DFT results

Experimentally, NaLiZnS2 (alloy, P-3m1) has a band gap of 3.41 eV (UV-Vis transmission). evGW0 gives NaLiZnS2 (No. 156) a theoretical bandgap of 4.08 eV. r2SCAN, of the electrons alone, at long wavelengths gives ThPoO4 (No. 123) a n of 2.456 and a double refraction of 0.047. the Bethe-Salpeter equation (on r2SCAN's bands) gives Li3YI6 (C2) a S1 exciton binding energy (BSE) of 0.695 eV, an energy offset ΔE of the lowest optically bright exciton from the lowest singlet state of 84 meV, a total oscillator strength of the lowest bright exciton of 0.24 per nm³, a polarization-maximized oscillator strength of the lowest bright excitonic transition of 0.7 per nm³ and a ΔEST of 151.0 meV. r2SCAN+rVV10 predicts that RbSnI3 (Pm-3m) has an E_form of -0.96 eV atom⁻¹. HSE06 predicts that SiAsCl (No. 31) has a theoretical bandgap of 2.97 eV. r²SCAN predicts that LaNiH6 (No. 166) has an ω_max(Γ) without LO-TO splitting of 1748 cm-1, a lowest optic-mode frequency ω_opt,min of 125 cm-1 and a frequency of H vibrating in phase with its periodic images of 1138 cm-1. r²SCAN predicts that Tl2CaF4 (I4/mmm) has a static dielectric constant κ of 9.1. PBEsol, Reuss's bound at 300 K gives Ti2Sn (No. 194) a Reuss lower bound on the bulk modulus at room temperature from GGA-PBEsol of 119.2 GPa.